Computed values

We ran DFT-LDA on hexagonal boron nitride (-1% (0001) biaxial strain) and found that its average volume per atom is 9 Å³/atom. Experiment gives unstrained BN (P63/mmc) a volume of 9.04 Å³/atom (diffraction).